Computed values

Q: What does GGA-PBE give for Ni2AlAs (Pmc21)?
A: The lattice constant a is 3.594 Å, the unit-cell parameter b is 5.679 Å, the c lattice constant is 5.318 Å, the density ρ is 6.709 g/cc, the mean nearest-neighbour distance is 2.365 Å and the shortest Al–X distance (X in the first shell) is 2.401 Å.

Q: What does GGA-PBEsol give for Mg3HgTe4 (P-43m) (at 2 GPa) (remark: doubtful)?
A: The lattice constant a is 6.356 Å.

Q: What does GGA-PBE give for Be8NiZn4 (I4/mmm)?
A: The lattice constant a is 7.763 Å and the c lattice constant is 4.541 Å.

Task: estimate the GGA-PBEsol result for InBAsSb (R3m, no. 160).
Answer: lattice constant a 3.314 Å, c lattice constant 26.18 Å, density ρ 6.447 g/cc, mean nearest-neighbour distance 2.291 Å, shortest As–X distance (X in the first shell) 2.024 Å and longest As–neighbour distance in the first coordination sphere 2.024 Å

Q: What does r2SCAN meta-GGA give for AlTiBi2O6 (Fm-3m, no. 225) (at 9 GPa)?
A: The lattice constant a is 7.605 Å, the density ρ is 8.890 g/cc, the mean nearest-neighbour distance is 2.036 Å, the shortest O–X distance (X in the first shell) is 1.864 Å, the longest O–neighbour distance in the first coordination sphere is 1.939 Å and the relative volume change is -4.034 %.

Task: estimate the GGA-PBEsol result for ordered Hf0.25Zr0.5Ti0.25O2 (C222, no. 21) (+1.2% biaxial strain in the (001) plane).
Answer: lattice constant a 5.623 Å, unit-cell parameter b 10.51 Å, c lattice constant 5.480 Å, density ρ 5.503 g/cc, mean nearest-neighbour distance 2.009 Å and shortest O–X distance (X in the first shell) 1.960 Å

Q: What does GGA-PBEsol give for ordered Sn0.125Si0.875 (R3m, no. 160)?
A: The lattice constant a is 3.932 Å, the c lattice constant is 38.74 Å, the density ρ is 3.028 g/cc and the mean nearest-neighbour distance is 2.374 Å.

Q: What does GGA-PBE give for Ir2Sr (Fd-3m, no. 227) (-3.6% uniaxial strain along [111])?
A: The lattice constant a is 7.725 Å, the density ρ is 13.62 g/cc, the mean nearest-neighbour distance is 2.837 Å, the shortest Sr–X distance (X in the first shell) is 3.138 Å, the longest Sr–neighbour distance in the first coordination sphere is 3.382 Å and the mean ε_trans is 1.251 %.
As measured, unstrained Ir2Sr (C15, Fd-3m) has a = 7.7 Å.

Q: What does GGA-PBE give for orthorhombic tantalum(V) nitride?
A: The lattice constant a is 3.906 Å, the unit-cell parameter b is 10.31 Å, the c lattice constant is 10.35 Å, the density ρ is 9.769 g/cc, the mean nearest-neighbour distance is 2.008 Å and the shortest N–X distance (X in the first shell) is 1.961 Å.
Measurements on it find a = 3.886, b = 10.212, c = 10.262 Å (diffraction, on the paper's own axes) and a density of 9.85 g/cm³.

Task: estimate the GGA-PBEsol result for a 2D sheet of ordered Mo0.25W0.75Se1.5Te0.5 (-1% uniaxial strain in its plane, at right angles to a shortest lattice vector).
Answer: lattice constant a 6.605 Å, unit-cell parameter b 11.49 Å, mean nearest-neighbour distance 2.548 Å, vertical distance between the top and bottom atoms 3.577 Å, shortest W–X distance (X in the first shell) 2.514 Å and longest W–neighbour distance in the first coordination sphere 2.714 Å

Q: What does GGA-PBE give for ordered Ta0.5Nb0.5VO5 (Pm, no. 6)?
A: The lattice constant a is 5.504 Å, the unit-cell parameter b is 3.452 Å, the c lattice constant is 11.87 Å, the density ρ is 3.944 g/cc, the mean nearest-neighbour distance is 1.788 Å and the cell angle beta (conventional cell) is 90.05 degrees.

Q: What does GGA-PBE give for Co2BaAsPO8 (R3, no. 146) (-3% biaxial strain in the (0001) plane)?
A: The lattice constant a is 4.756 Å, the c lattice constant is 25.46 Å, the density ρ is 4.885 g/cc, the mean nearest-neighbour distance is 1.791 Å, the shortest Co–X distance (X in the first shell) is 2.042 Å and the longest Co–neighbour distance in the first coordination sphere is 2.098 Å.